First-principles data

## MoSeTe [P-6m2], neutral Te interstitial, 24-atom cell, from the pure elements
PBE+D3(BJ) results
formation energy: 3.8 eV

## ordered Cd₀.₅Zn₀.₅Al₂O₄ [F4̄3m], Ge dopant on an Al site (Ge_Al), 12.5% Ge
PBE results
lattice constant a: 8.411 Å
mean distance from the doped site to its 6 nearest neighbours: 2.086 Å
change in volume per atom: 2.673 %

## Fe2AlO4 spinel [Fd-3m]
PBE+U results
volume: 10 Å³ per atom

## GaAlSb2 [Cm], (010) surface, 11.2 Å film
PBE results
density of states within about 0.2 eV of the Fermi level: 0.307 states/eV per atom

## sodium hydride (NaH) [Fm3̄m], (110) facet, 5.1 Å film
revPBE results
surface energy: 0.4 J/m²

## ordered LiTa₀.₅Nb₀.₅O₃ [R3], neutral Nb on the Li site (Nb_Li) (site 2 of 2), 40-atom cell, from the pure elements
PBEsol results
formation energy: 2.8 eV

## alpha-Ga₄GeO₈, Si dopant on a Ga site (Si_Ga) (6-fold site), 1 in 8
PBE results
substitution energy: -0.4 eV

## HgMg₄S₄Se₂Zn [Cm]
PET-OMAD-S (machine-learned potential) results
formation energy: -1.0 eV per atom

## Ga2AlAs2Sb [I-4m2]
PBE results
lowest optical phonon at the zone centre (negative if imaginary): 58.06 cm⁻¹

## tetragonal GeS2 [I-42d], (110) surface, 5.9 Å film
PBEsol+D3(BJ) results
electron affinity: 4.4 eV

## IrSSb [Pmn2₁]
LDA results
volume: 19 Å³ per atom
experiment: IrSSb (Pca21): volume 18.23 Å³/atom (diffraction)

## IrPt₃Si₄ [Cm]
LDA results
remark: doubtful: it includes the strain energy of another functional's geometry
formation energy: -0.8 eV per atom

## ordered In₀.₅Ga₀.₅Se [R3m], atomically thin sheet, 1 layer
r2SCAN+D3(BJ) results
remark: doubtful
electron affinity: 4.3 eV

## SnS2 [I-42d], (110) surface, 5.7 Å film
HSEsol results
theoretical band gap: 2.8 eV
experiment: bulk SnS2 (berndtite, P-3m1): band gap 2.1 eV

## marshite (copper iodide), (110) facet, 18.9 Å film
r²SCAN results
electron affinity: 2.9 eV
experiment: CuI (F-43m): electron affinity 3 eV

## AsIn₃NP(010) [Cm], 8.1 Å film
MACE-MPA-0+D3(BJ) (machine-learned potential) results
surface energy: 0.7 J/m²